compound  space group  case  method  electron effective mass [m0]  lab value
ordered In<sub>0.375</sub>Al<sub>0.625</sub>N  P3m1, trigonal  +1.5% uniaxial strain along [0001]  PBEsol  0.17  -
YSc<sub>3</sub>Al<sub>2</sub>N<sub>6</sub>  C2, monoclinic  +2% biaxial strain in the (001) plane  PBE  0.34  -
γ-indium(II) selenide  R3m, rhombohedral  -  PBE+D3(BJ)  0.06  electron mass 0.081 m_e (layered, along c, cyclotron resonance)
La2ScInO6  P21/c  +3.38% shear strain between [010] and [001]  PBE  0.59  -
W<sub>3</sub>MoSe<sub>4</sub>Te<sub>4</sub>  Pm, monoclinic  +2.4% uniaxial strain along [100]  LDA  0.56  -
Mg<sub>2</sub>ZrTiS<sub>6</sub>  R3, rhombohedral  -  optB86b-vdW  1.39  -
ordered GaSe<sub>0.75</sub>S<sub>0.25</sub>  P3m1, trigonal  +1% uniaxial strain along [1-100]  PBEsol+D3(BJ)  0.12  -
KBiO<sub>2</sub>  R-3m, rhombohedral  at 5 GPa  PBE+D3  0.32  -